carbon bisulfide (space group Cmce, #64), at a pressure of 0.5 GPa | rVV10 | computed smallest direct gap 2.544 eV
Sc2BiSbSe6 (space group Cm, #8), under +4.5% shear between [001] and [010] | DD-PBE0 | computed smallest direct gap 1.373 eV
CH7N7O4 (space group Pc, #7) | r2SCAN+D4 | computed smallest direct gap 2.704 eV
BeZn2Te2Se (space group Cm, #8) | mBEEF | computed smallest direct gap 1.956 eV
elemental nitrogen (space group P-1, #2), under uniaxial strain of +1.5% in the [010] direction, other dimensions fixed | HSE06+D3(BJ) | computed smallest direct gap 9.229 eV | hole mass (harmonic mean over directions) 4.901 m_e [observed: N2 (Pa-3): optical gap = 8.5 eV (film, 6 K, VUV absorption)]
Pb2HfO4 (space group I4/mmm, #139), at a pressure of 15 GPa | mTASK | computed smallest direct gap 3.096 eV
Ga2Al3PAs4 (space group Imm2), on the lattice of In2Al3PAs4 | HSE03 | computed smallest direct gap 1.458 eV
Au2SiO3 (space group P21/m) | evGW0@PBEsol | computed smallest direct gap 2.645 eV
SrZrTi2O7 (space group C2, #5) | optB88-vdW | computed smallest direct gap 3.843 eV
PbCdTe2 (space group P3m1, #156) | GGA-PBEsol | computed smallest direct gap 1.305 eV
MgCdSe2 (space group R3m) | HSE | computed smallest direct gap 2.208 eV
C5H5Cl3Ti (space group P21/m, #11), at a pressure of 1 GPa | DD-RSH-CAM | computed smallest direct gap 5.456 eV
W3Se2Te4 (space group P3m1, #156), -0.8% uniaxial deformation along [1-100] | SCAN | computed smallest direct gap 0.389 eV
CBrN (space group Pmmn) | DD-r2SCANH | computed smallest direct gap 8.708 eV
CsKTeSe (space group P3m1) | PBEsol0 | computed smallest direct gap 2.385 eV
xenon (space group R-3m, #166), at a pressure of 4 GPa | r2SCAN+rVV10 | computed smallest direct gap 7.236 eV [observed: Xe (solid, Fm-3m) at ambient pressure: band gap = 9.3 eV (55 K)]